crystal	symmetry	system	theory	remark	result	measured
TiSn	P63/mmc	-	r2SCAN	-	lowest zone-center optical phonon frequency (negative if imaginary) 121.4 cm-1	-
monoclinic Sr4ZnCdBi4	Cm, No. 8	-	PBEsol	-	formation enthalpy -0.7 eV per atom	-
In5As2Sb3	Imm2	-	r2SCAN	-	lowest zone-center optical phonon frequency (negative if imaginary) 38.07 cm-1	-
triclinic Sr2Al2Si2PN5	P1, No. 1	-	r2SCAN	-	lowest zone-center optical phonon frequency (negative if imaginary) 97.27 cm-1; mean high-frequency relative permittivity 5.318; polarization-averaged long-wavelength refractive index 2.306	-
tetragonal La4Y4Bi3Sb	I4mm, No. 107	-	HSE06	-	theoretical band gap 0.0 eV	-
Ti2RhPtGa2	P-6m2	+0.8% biaxial strain in the (0001) plane	r2SCAN	-	lowest zone-center optical phonon frequency (negative if imaginary) 52.44 cm-1	-
tetragonal TaMo8	I4/mmm, No. 139	-	M11-L	-	DOS within ~0.2 eV of EF 0.450 states/eV per atom	-
Ra2AuInO4	P4/mmm	-0.75% biaxial strain in the (110) plane	HSE06	without LO-TO splitting	top zone-centre optical mode 662 cm-1	-
cubic NbCo4Ag	F-43m, No. 216	-	LDA	-	DOS within ~0.2 eV of EF 1.401 states/eV per atom; spin polarization around the Fermi energy -55.04 %; maximum atom-resolved spin moment 0.794 μ_B	-
rhombohedral perovskite potassium niobate	-	(11-20)-plane biaxial strain: +2%, cell clamped out of plane	GW (G0W0 from HSE06)	-	theoretical band gap 4.4 eV	-
rhombohedral LaScS2	R-3m, No. 166	keeping the LaYS2 lattice	r2SCAN	-	mean nearest-neighbor separation 2.789 Å; average of the 6 shortest interatomic distances from the Sc site 2.717 Å	-
orthorhombic In3Al2NSb4	Imm2, No. 44	-	SevenNet-l3i5 (machine-learned potential)	-	compression modulus 43 GPa	-
orthorhombic perovskite yttrium indium oxide	-	at 3 GPa	HISS+SOC	-	cell volume per atom 12 Å3/atom	YInO3 (P63cm) at ambient pressure: volume 13.86 Å³/atom (diffraction)
GeS2	P42/nmc	-	LDA	-	cell volume per atom 21 Å3/atom	GeS2 (I-42d): volume 22.88 Å³/atom (diffraction)
La2CoNiO6	R-3	-	r2SCAN+rVV10	-	maximum atom-resolved spin moment 1.462 μ_B; mixing enthalpy with respect to R-3c LaNiO3 and R-3c LaCoO3 -11.05 meV atom⁻¹	-
TaW2N3	P4/mmm	-	WC	without LO-TO splitting	top zone-centre optical mode 654 cm-1	-